Computed values

Cs2Zn3S4 (Ibam); SOGGA11; calculated largest Eg near the Fermi energy: 3.506 eV; calculated HOMO-LUMO energy gap ΔEHL: 3.506 eV
ordered In0.375Al0.625P (No. 160), neutral phosphorus vacancy defect (Vac_P) (site 3 of 8), calculated in a cell of 48 atoms; HSE06 hybrid DFT (remark: doubtful); calculated largest Eg near the Fermi energy: 0.691 eV; total magnetic moment per cell: 1 μ_B
CdZnSe2 (I-42d), neutral Se interstitial, 32-atom cell; HSE06 hybrid DFT; calculated largest Eg near the Fermi energy: 1.472 eV; calculated HOMO-LUMO energy gap ΔEHL: 1.472 eV; vs measured: undoped CdZnSe2 (alloy, F-43m): band gap 2.1 eV (experimental value quoted from Adachi's 2009 compilation)
HfSnS3Se (P3m1), Sb substituting for S (site 4 of 6), 1 in 18; BEEF-vdW (remark: doubtful: the moment doesn't fit the electron count, so bands are partly filled on this k-mesh); calculated largest Eg near the Fermi energy: 0.355 eV; calculated HOMO-LUMO energy gap ΔEHL: 0.000 eV
defect wurtzite HC2N3, neutral hydrogen vacancy defect (Vac_H), calculated in a cell of 48 atoms; DSH (remark: doubtful); calculated largest Eg near the Fermi energy: 3.549 eV
O4STe (No. 9), nitrogen-for-oxygen substitution (N_O) (site 2 of 4), substitution level 1/16; M05; calculated largest Eg near the Fermi energy: 2.672 eV; calculated HOMO-LUMO energy gap ΔEHL: 2.672 eV; total magnetic moment per cell: 1 μ_B; largest single-site spin moment (m_max): 0.211 μ_B
Al2Te3 (No. 109), neutral tellurium vacancy defect (Vac_Te) (3-fold site), calculated in a cell of 40 atoms; DFT-LDA; calculated largest Eg near the Fermi energy: 0.891 eV; calculated HOMO-LUMO energy gap ΔEHL: 0.891 eV; vs measured: undoped Al2Te3 (phase not stated): band gap 2.5 eV
cotunnite HfO2 (No. 62), gadolinium-for-hafnium substitution (Gd_Hf), substitution level 1/8; HSE06 hybrid DFT; calculated largest Eg near the Fermi energy: 4.658 eV; calculated HOMO-LUMO energy gap ΔEHL: 0.000 eV; vs measured: HfO2 (phase not stated): band gap 5.6 eV (approximate, gate dielectric)
AgCuF6 (No. 148); HSE06 hybrid DFT; calculated largest Eg near the Fermi energy: 2.459 eV; calculated HOMO-LUMO energy gap ΔEHL: 2.459 eV; largest single-site spin moment (m_max): 1.254 μ_B
B3Ba4N6Na (No. 229), phosphorus-for-nitrogen substitution (P_N), substitution level 1/12; r2SCAN meta-GGA; calculated largest Eg near the Fermi energy: 2.438 eV; calculated HOMO-LUMO energy gap ΔEHL: 2.438 eV
ordered In0.25Al0.75As0.75Sb0.25 (No. 5); DD-RSH-CAM; calculated largest Eg near the Fermi energy: 1.341 eV; calculated HOMO-LUMO energy gap ΔEHL: 1.341 eV
Se10Sn2Ti2Zr, two-dimensional crystal; HSEsol; calculated largest Eg near the Fermi energy: 0.916 eV; calculated HOMO-LUMO energy gap ΔEHL: 0.916 eV
ordered In0.2Al0.8As0.4Sb0.6 (No. 8); HISS; calculated largest Eg near the Fermi energy: 1.731 eV; calculated HOMO-LUMO energy gap ΔEHL: 1.731 eV
hexagonal O3W (No. 191), copper-for-tungsten substitution (Cu_W), Cu doping level: 11.1%; r2SCANh; calculated largest Eg near the Fermi energy: 0.399 eV; calculated HOMO-LUMO energy gap ΔEHL: 0.000 eV; total magnetic moment per cell: 5 μ_B; largest single-site spin moment (m_max): 1.210 μ_B; vs measured: O3W (P6/mmm): band gap 2.81 eV (nanostructure, UV-vis diffuse reflectance)
AlGa5PSb5 (No. 1); HSE06 hybrid DFT; calculated largest Eg near the Fermi energy: 0.304 eV; calculated HOMO-LUMO energy gap ΔEHL: 0.304 eV
AsClSr2 (No. 166), neutral arsenic self-interstitial (As_i), calculated in a cell of 28 atoms; r2SCANh; calculated largest Eg near the Fermi energy: 1.608 eV; calculated HOMO-LUMO energy gap ΔEHL: 0.000 eV; total magnetic moment per cell: 1 μ_B; largest single-site spin moment (m_max): 0.209 μ_B
Ag2GeS3 (No. 8), beryllium-for-germanium substitution (Be_Ge), substitution level 1/6; GGA-PBEsol; calculated largest Eg near the Fermi energy: 0.461 eV; calculated HOMO-LUMO energy gap ΔEHL: 0.000 eV; vs measured: Ag2GeS3 (Cmc21): optical gap 2.04 eV (extrapolated as for an indirect gap, at an unstated temperature, by diffuse reflectance, on a polycrystalline sample)
Ge6S3SeTe2 (No. 6); HSE06 hybrid DFT; calculated largest Eg near the Fermi energy: 0.802 eV; calculated HOMO-LUMO energy gap ΔEHL: 0.802 eV
Ag2BiSbSe4 (No. 74), iodine-for-selenium substitution (I_Se) (next to 3 Ag, 1 Bi and 2 Sb), substitution level 1/16; HSE06 hybrid DFT; calculated largest Eg near the Fermi energy: 0.626 eV; calculated HOMO-LUMO energy gap ΔEHL: 0.000 eV
Ba3ClInS4 (No. 140), neutral sulfur vacancy defect (Vac_S), calculated in a cell of 36 atoms; HSE06 hybrid DFT; calculated largest Eg near the Fermi energy: 2.870 eV; calculated HOMO-LUMO energy gap ΔEHL: 2.870 eV
HgS4Se2Zn5 (No. 1), neutral sulfur vacancy defect (Vac_S) (site 4 of 4), calculated in a cell of 24 atoms; DFT-LDA; calculated largest Eg near the Fermi energy: 1.141 eV; calculated HOMO-LUMO energy gap ΔEHL: 1.141 eV
HgS3Te3Zn5 (No. 156), neutral tellurium self-interstitial (Te_i), calculated in a cell of 36 atoms; LC-ωPBE; calculated largest Eg near the Fermi energy: 5.756 eV; calculated HOMO-LUMO energy gap ΔEHL: 5.756 eV
ordered Ga0.2Al0.8P0.4As0.6 (No. 8); DD-RSH-CAM; calculated largest Eg near the Fermi energy: 2.231 eV; calculated HOMO-LUMO energy gap ΔEHL: 2.231 eV
GeInS4Y (No. 4); HSE06 hybrid DFT; calculated largest Eg near the Fermi energy: 2.422 eV; calculated HOMO-LUMO energy gap ΔEHL: 2.422 eV
AuO6Sc3 (No. 2), neutral gold-on-scandium antisite (Au_Sc) (6-fold site), calculated in a cell of 30 atoms; HSE06 hybrid DFT; calculated largest Eg near the Fermi energy: 2.745 eV; calculated HOMO-LUMO energy gap ΔEHL: 2.745 eV
ordered ZnSe0.25Te0.75 (No. 215); DFT-LDA; calculated largest Eg near the Fermi energy: 0.915 eV; calculated HOMO-LUMO energy gap ΔEHL: 0.915 eV
BiBr6Li2Na (No. 146); LAK; calculated largest Eg near the Fermi energy: 3.872 eV; calculated HOMO-LUMO energy gap ΔEHL: 3.872 eV
Cu2GeSe4Sr (No. 40), boron-for-germanium substitution (B_Ge), substitution level 1/4; SG4; calculated largest Eg near the Fermi energy: 0.793 eV; calculated HOMO-LUMO energy gap ΔEHL: 0.000 eV
AsGa6P4Sb (No. 21), neutral arsenic-on-gallium antisite (As_Ga) (next to 4 P), calculated in a cell of 48 atoms; evGW0@r2SCAN; calculated largest Eg near the Fermi energy: 0.763 eV; calculated HOMO-LUMO energy gap ΔEHL: 0.763 eV
Zn5SSe2Te2 (Cm); HSE06 hybrid DFT; calculated largest Eg near the Fermi energy: 2.016 eV; calculated HOMO-LUMO energy gap ΔEHL: 2.016 eV
Ga2NP (No. 1); HSE06 hybrid DFT; calculated largest Eg near the Fermi energy: 1.166 eV; calculated HOMO-LUMO energy gap ΔEHL: 1.166 eV
In8Te4Se3S (P3m1), Br substituting for Te (site 1 of 4), 1 in 12; HLE16; calculated largest Eg near the Fermi energy: 0.567 eV; calculated HOMO-LUMO energy gap ΔEHL: 0.000 eV